Computed values

According to DFT (r2SCAN), a neutral missing Al atom (next to 8 Al and 4 Ti) in TiAl2 (space group Cmcm) (36-atom host supercell, Ti-rich regime) (remark: doubtful: it includes the strain energy of another functional's geometry) has an energy of formation of 1.8 eV.
According to DFT (LDA), SbAsP2 (space group P1) has an atomic volume of 21 Å³/atom.
According to r²SCAN+rVV10, HfTaSe4 (space group P-3m1) has a density of states within about 0.4 eV of the Fermi energy of 0.327 states/eV per atom.
According to MACE-MPA-0+D3(BJ) (machine-learned potential), InGaO3 (space group Cm) has a formation energy of -1.9 eV/atom.
According to DFT (PBE), the bcc In (110) surface (film thickness 7.9 Å) has a density of states within about 0.2 eV of the Fermi energy of 0.511 states/eV per atom.
At the r²SCAN+D3(BJ) level, a sheet of WMoS2Se2 (space group Cm) (5 layers) shows a calculated minimum direct band gap of 1.470 eV. When WMoS2Se2 (alloy, P63/mmc) is measured, the optical gap is 1.74 eV (nanostructure, UV-Vis absorbance).
According to DFT (PBEsol), Ba2MnCoO6 (space group P-3m1) (remark: doubtful) has an atomic volume of 13 Å³/atom.
According to hybrid DFT (HSE06), HgCdS2 (space group Cm) has a calculated width of the largest electronic gap close to E_F of 1.268 eV and a calculated gap between the highest occupied and lowest unoccupied levels of 1.268 eV.
At the DFT (r2SCAN) level, the (10-11) surface of ilmenite TiFeO3 (space group R-3) (8.3 Å film) shows a largest on-site spin moment of 3.419 μB.
According to DFT (LDA), a sheet of 2H-MoTe2 (1L) has an ionization potential of 5.1 eV. Experiment gives MoTe2 (P63/mmc) an ionisation energy of 4.9 eV ((0001) face, photoemission).
According to DFT (LDA), a neutral missing In atom in InGaZnO4 (space group R3m) (vs. pure elements, 28 atoms/cell) (remark: doubtful: it includes the strain energy of another functional's geometry) has an energy of formation of 9.5 eV.
At the revPBE level, Mg3Zn3Te2Se4 (space group Cm) (remark: doubtful: it includes the strain energy of another functional's geometry) shows a formation energy of -0.8 eV/atom.
According to DFT (PBE), ordered W0.5Mo0.5N (space group Imm2) has an atomic volume of 10 Å³/atom.
According to DFT (r2SCAN), the PtPdGe2 (100) surface (space group Pmn21) (film thickness 9.1 Å) has a calculated E_g of 0.0 eV.
At the DFT (PBE) level, Sn substituting for Ga (next to 4 P) in Ga3P2As (space group P3m1) (1 in 12) (remark: doubtful) shows an energy of substitution of 1.4 eV.
According to PW91, the TaPbSe2 (11-20) surface (space group P-6m2) (film thickness 8.5 Å) (remark: doubtful) has a density of states within about 0.2 eV of the Fermi energy of 0.458 states/eV per atom.
According to HSE06@PBE, the Ge2Si (001) surface (space group Cmcm) (H-terminated 6.6 Å slab) has a calculated E_g of 1.4 eV.
According to PBEsol+D3(BJ)+SOC, the (0001) surface of 4H-Ge (space group P63/mmc) (13.1 Å film, hydrogen-capped) has an electron affinity χ of 4.1 eV.
At the HSE06@PBE level, the InGaAlP3 (11-20) surface (space group P3m1) (film thickness 7.9 Å) shows an electron affinity χ of 3.9 eV.
According to DFT (PBEsol), Zn4Se3S (space group P-43m) has a formation energy of -0.7 eV/atom.
At the MACE-MPA-0 (machine-learned potential) level, ordered Si0.5Ge0.5C (space group P4/mmm) shows an atomic volume of 10 Å³/atom.
According to PW91, N substituting for O (next to 1 Al, 1 La and 2 Y) in LaY2AlO6 (space group R3) (8.33% N) has a net spin magnetic moment per cell of 1 μB and a largest on-site spin moment of 0.728 μB.
According to DFT (PBEsol), the (10-10) surface of dhcp Al (space group P63/mmc) (9.9 Å film) (remark: doubtful: it includes the strain energy of another functional's geometry) has a surface energy σ of 1.1 J/m². In experiments on Al (Fm-3m), the mean surface energy is 1.14 J/m² (at 23-32% of melting temperature, possibly oxidized surface, void annealing).
At the DFT (PBEsol) level, P incorporated on the O sublattice in pyrite IrO2 (P doping level: 6.25%) shows a density of states within about 0.4 eV of the Fermi energy of 0.584 states/eV per atom.